Computed values

We ran r²SCAN on triclinic MgZn3Ge4As8 (P1, triclinic) (using the MgZn3Si4As8 cell parameters) and found that its lowest optical phonon at the zone centre (negative if imaginary) is 51.54 cm⁻¹.
We ran PBEsol on ZrVN2 (P-6) and found that its elastic constant C33 is 514.3 GPa, its elastic constant C44 is 119.1 GPa, its Poisson's ratio (Hill average) is 0.289, its longitudinal speed of sound in a polycrystal is 8.067 km/s, its transverse speed of sound in a polycrystal is 4.393 km/s and its elastic Debye temperature is 658.1 K.
We ran PBEsol on orthorhombic barium zinc oxide (Cmcm, orthorhombic) (-1% (001) biaxial strain) and found that its volume is 15.1 Å³ per atom. Measurements on unstrained BaZnO2 (P3121) find a volume of 16.84 Å³/atom (diffraction).
We ran r²SCAN on monoclinic CaAgGaTe3 (Cm, monoclinic) and found that its density is 4.755 g/cm³, its mean distance to the nearest neighbour is 2.721 Å, its lattice constant a is 15.21 Å, its lattice constant b is 4.521 Å, its lattice constant c is 6.776 Å and its β of the conventional cell is 115.9 °.
When rhombohedral BAl6N6As (R3m, rhombohedral) is calculated with HSE06, the calculated band gap is 0.00 eV.
We ran Tersoff (force field) on Ge5Si3 (Cm) and found that its lowest optical phonon at the zone centre (negative if imaginary) is 120.2 cm⁻¹.
When gray antimony (Sb) (-3% (10-10) biaxial strain) is calculated with HSE12s, the lowest optical phonon at the zone centre (negative if imaginary) is 99.65 cm⁻¹.
When rhombohedral ReAgF6 (R-3, rhombohedral) is calculated with PBEsol (remark: without LO-TO splitting), the top optical phonon is 643 cm⁻¹.